DFT results

Compound; Symmetry; Case; Theory; Remark; Result; expt.
α-Hf; -; -; TPSS; -; volume per atom 21.9 A^3/atom; volume = 22.35 Å³/atom (diffraction)
Y3CoGa10; Pmmm, orthorhombic; -; PBE; -; volume per atom 19.2 A^3/atom; -
zinc-blende GaSb; -; +1.5% biaxial strain in the (001) plane; PBEsol; -; "ρ_calc 5.490 g/cm3; mean NN distance 2.660 Å; distance from gallium to the closest atom in its first coordination shell 2.660 Å; maximum distance from Ga to its first-shell neighbors 2.660 Å; strain perpendicular to the (001) plane -1.388 %"; unstrained GaSb (cubic, F-43m): density = 5.61 g/cm³
Pb2SnTiO6; P21/c, monoclinic; +1.5% biaxial strain in the (001) plane; PBEsol; -; volume per atom 12.9 A^3/atom; -
HfZr2CN2; P3m1, trigonal; -; MACE-MPA-0 (machine-learned potential); -; bulk modulus B0 259 GPa; -
CdZn3Se4; Pmm2, orthorhombic; +3.6% biaxial strain in the (100) plane; Stillinger-Weber (force field); -; volume per atom 24.9 A^3/atom; -
CoTaN2; P-6m2, hexagonal; -; PBE; -; "DOS near EF (about ±0.2 eV) 0.956 states/eV per atom; average Fermi velocity 1.730 10⁵ m/s; degree of spin polarisation around EF -36.82 %; max. atomic spin moment ms 2.202 μB"; -
Ba2TiSnO6; Pmm2, orthorhombic; +2.4% biaxial strain in the (100) plane; HSE03; -; calculated minimum direct band gap 3.013 eV; -
RuZr3Ni2Si3; P3m1, trigonal; -; SevenNet-0 (machine-learned potential); -; "C44 39.64 GPa; ν_VRH 0.417; polycrystalline P-wave velocity 5.252 km s⁻¹; isotropic aggregate VS 1.985 km s⁻¹; elastic Debye temperature θD 259.0 K"; -
hexagonal Na3Bi; P63/mmc, hexagonal; -; PBEsol; -; "ρ_calc 3.774 g/cm3; mean NN distance 3.165 Å; unit-cell edge length a 5.415 Å; c lattice constant 9.634 Å; ⟨dNN⟩ (Bi site, 11-fold coordination) 3.354 Å"; density = 3.7 g/cm³, a = 5.448, c = 9.655 Å (Na3As type)
HfZrN2; P-6m2, hexagonal; -; PBE; doubtful; average Fermi velocity 4.638 10⁵ m/s; -
SnSiC2; R3m, rhombohedral; +0.8% biaxial strain in the (0001) plane; PET-OMAD-S (machine-learned potential); -; volume per atom 13.2 A^3/atom; -
PbCdSSe; Pmm2, orthorhombic; -; PBE; -; DOS near EF (about ±0.2 eV) 0.050 states/eV per atom; -
paraelectric LiNbO3; R-3c, rhombohedral; -; SCAN; -; electron effective mass m* 0.62 mₑ; -
Mg2SiSe6S; -; two-dimensional structure, -1.5% biaxial strain in its plane; HSE06; doubtful: the cells may differ in a second way, such as a distortion that only some of them made, so their differences needn't come from the stated change; CBM depth below vacuum 4.75 eV; -
IrRu; P4/mmm; -; PBEsol; -; "ρ_calc 17.78 g/cm3; mean NN distance 2.682 Å; unit-cell edge length a 2.682 Å; c lattice constant 3.806 Å; ⟨dNN⟩ (Ru site, 12-fold coordination) 2.685 Å"; -
CoNiO4; R-3m, rhombohedral; -4.5% uniaxial strain along [11-20]; PBE+D3(BJ); -; "unit-cell edge length a 2.809 Å; c lattice constant 27.02 Å; ρ_calc 5.056 g/cm3; mean NN distance 1.856 Å; distance from cobalt to the closest atom in its first coordination shell 1.854 Å; maximum distance from Co to its first-shell neighbors 1.882 Å"; -
Sr2TiPbO6; P4/mmm, tetragonal; at 6 GPa; PBE; -; "unit-cell edge length a 4.073 Å; c lattice constant 8.096 Å; ρ_calc 6.507 g/cm3; mean NN distance 2.140 Å; distance from lead to the closest atom in its first coordination shell 2.037 Å; maximum distance from Pb to its first-shell neighbors 2.159 Å"; -
LiAsF6; R-3, rhombohedral; -; SCAN; -; calculated minimum direct band gap 5.740 eV; -
YScAl4N6; Cm, monoclinic; +1.5% biaxial strain in the (001) plane; r2SCAN; -; volume per atom 10.1 A^3/atom; -
TiNbGe2; Amm2, orthorhombic; +0.75% biaxial strain in the (100) plane; r²SCAN+SOC; -; "electronic DOS g(EF) 0.428 states/eV per atom; average Fermi velocity 6.010 10⁵ m/s"; -
Cd6S3Se2Te; Cm, monoclinic; -; LDA; doubtful: the gap is so narrow that the bands may be inverted; electron effective mass m* 0.06 mₑ; -
Ge5SiN8; R-3m; -; PBE; -; directional harmonic mean hole mass ⟨1/mh*⟩⁻¹ 0.775 mₑ; -
Pb2ZrSnO6; Pmm2, orthorhombic; -; PBE; -; "ρ_calc 8.168 g/cm3; mean NN distance 2.126 Å; unit-cell edge length a 4.177 Å; length of lattice vector b 5.864 Å; c lattice constant 5.978 Å; ⟨dNN⟩ (Sn site, 6-fold coordination) 2.094 Å"; -